Simulation summary

When unstrained Au3Cu (Pm-3m) is measured, the volume is 15.76 Å³/atom (diffraction).
Q: What does r2SCAN give for L12-ordered Au3Cu (under biaxial strain of +2% in the (110) plane)?
A: The volume is 16.4 Å³ per atom.

In the lab, ZnF2 (P42/mnm) shows a volume of 11.55 Å³/atom (diffraction).
Q: What does PET-OMat-S+D3(BJ) (machine-learned potential) give for rhombohedral zinc fluoride (ZnF2) (space group No. 166)?
A: The volume is 12.3 Å³ per atom.

In the lab, MoS2 (R3m) shows a volume of 17.68 Å³/atom (diffraction).
Task: estimate the r²SCAN+rVV10 result for rhombohedral molybdenum disulphide (MoS2) (space group No. 166).
Answer: volume 17.9 Å³ per atom

Q: What does PBEsol give for tetragonal PbGeTe4 (space group No. 97) (under biaxial strain of -0.5% in the (001) plane)?
A: The volume is 29.5 Å³ per atom.

Task: estimate the PBEsol result for tetragonal CaZnAsF (space group No. 129).
Answer: volume 16.9 Å³ per atom

Q: What does r2SCAN give for orthorhombic SrSn4Se5 (space group No. 71) (uniaxial strain ε = -2% along [010])?
A: The volume is 27.7 Å³ per atom.

Task: estimate the PBEsol result for rhombohedral Mg3TaRh4 (space group No. 166).
Answer: volume 14.8 Å³ per atom

Task: estimate the HSE06 result for Sc2Co3Ga (space group R-3m).
Answer: volume 13.9 Å³ per atom

Task: estimate the PBEsol result for orthorhombic Ti2VSi6 (space group No. 21).
Answer: volume 13.3 Å³ per atom

Q: What does AM05 give for trigonal LiTlZrF6 (space group No. 149) (under biaxial strain of -1.5% in the (0001) plane)?
A: The volume is 17.3 Å³ per atom.

Q: What does SevenNet-l3i5 (machine-learned potential) give for triclinic CaAuF5 (space group No. 2) (under biaxial strain of -0.5% in the (001) plane)?
A: The volume is 18.2 Å³ per atom.

Q: What does PET-OMAD-S (machine-learned potential) give for tetragonal V3TaRu2 (space group No. 123)?
A: The volume is 13.8 Å³ per atom.

Q: What does r2SCAN give for orthorhombic Pt2CuGa (space group No. 47)?
A: The volume is 13.9 Å³ per atom.

Task: estimate the PBEsol result for BeMg3Te4 (space group I-42m).
Answer: volume 30.2 Å³ per atom

Task: estimate the r2SCAN result for rhombohedral ordered Cd0.25Mg0.75Se0.25Te0.75 (space group No. 160) (pressurized to 2 GPa).
Answer: volume 30.9 Å³ per atom

Q: What does Stillinger-Weber (force field) give for monoclinic ordered Cd0.25Hg0.25Zn0.5Te (space group No. 8) (uniaxial strain ε = +2% along [100])?
A: The volume is 31.2 Å³ per atom.